DFT results

r²SCAN+rVV10 run on PbBi6PtI12 in R-3 finished: mean Bader basin volume (Pb) = 26.6 Å³, mean Bader basin volume (Bi) = 26.6 Å³, mean Bader basin volume (Pt) = 25.6 Å³, mean Bader basin volume (I) = 49.0 Å³
r²SCAN shifted to the HSE06 gap run on BiO8PRb2W in Ibca finished: refractive index at 589 nm (along a) = 1.81, refractive index at 589 nm (along b) = 1.84, refractive index at 589 nm (along c) = 1.80
r²SCAN with spin–orbit coupling run on Hg2Nb2O7 pyrochlore finished: valence spin splitting = 0.00 meV, valence spin splitting coefficient α = 0.00 eV Å, conduction spin splitting = 0.00 meV, conduction spin splitting coefficient α = 0.00 eV Å
r²SCAN run on intermetallic Sr3CuGa2 in Pnma finished: mean Bader charge (Sr) = 1.26 e, mean Bader charge (Cu) = -0.86 e, mean Bader charge (Ga) = -1.46 e
r²SCAN run on intermetallic Sc3MnPd2 in Pmmm finished: mean Bader basin volume (Sc) = 11.5 Å³, mean Bader basin volume (Mn) = 23.9 Å³, mean Bader basin volume (Pd) = 25.3 Å³
r²SCAN run on strontium ruthenium boride (Sr2Ru3B5) in C2 finished: interband ε2 (3 eV) = 12, interband ε2 (5 eV) = 8.1
HSE06 run on bismuth manganese oxide (BiMnO4) in I4_1/a finished: theoretical least direct gap = 2.19 eV, theoretical band gap with spin-orbit coupling = 2.06 eV
r²SCAN run on magnesium copper arsenide (MgCu4As2) in P4_2/mnm finished: mean Bader basin volume (Mg) = 6.6 Å³, mean Bader basin volume (Cu) = 12.7 Å³, mean Bader basin volume (As) = 23.1 Å³
r²SCAN run on intermetallic V3WCr in C2/m finished: reflectance (450 nm) = 55 %, reflectance (550 nm) = 57 %, reflectance (633 nm) = 58 %, reflectance (650 nm) = 58 %
r²SCAN run on intermetallic Sr3Zn3In in Cmcm finished: electrons per atom (filled shells, Zn 3d) = 10, band centre from the Fermi level (filled shells, Zn 3d) = -7.39 eV, electrons per atom (filled shells, In 5s) = 1.6, band centre from the Fermi level (filled shells, In 5s) = -5.36 eV, electrons per atom (filled shells, In 5p) = 3.7, band centre from the Fermi level (filled shells, In 5p) = -1.64 eV
HSE06 with spin–orbit coupling run on SrCuP in P63/mmc finished: electron mass in the lightest direction = 0.45 m_e, electron mass in the heaviest direction = 1.8 m_e, electron density of states mass = 1.5 m_e, effective density of conduction states at 300 K = 4.8e+19 per cm³, hole mass = 0.26 m_e, hole mass in the lightest direction = 0.19 m_e
r²SCAN+rVV10 run on C4H9NO3 in P2_12_12_1 finished: volume = 8 Å³/atom [experimental value: volume 7.80 Å³/atom (12 K, diffraction)]